DFT results

Experimentally, unstrained Ni3Sn (P63/mmc) has a volume of 12.89 Å³/atom (diffraction). When hexagonal Ni$_3$Sn (+0.8% biaxial strain in the (10-10) plane) is calculated with DFT (r2SCAN), the volume per atom is 12.6 Å3/atom.
We ran PBEsol+DMFT on Sn2V2CGe3 [Pmm2] (on the lattice of Sn2Si2CGe3) and found that its largest local d moment surviving at long times in the paramagnet is 1.265 μB, its maximum instantaneous local moment of a d shell is 2.280 μB and its m*/m$_{band}$ is 1.825.